Formula  Space group  Functional  Volume [Å³/atom]  measured
rhombohedral GeSe  R3m  r2SCAN+rVV10  22.9  GeSe (Pnma): volume 22.57 Å³/atom (diffraction)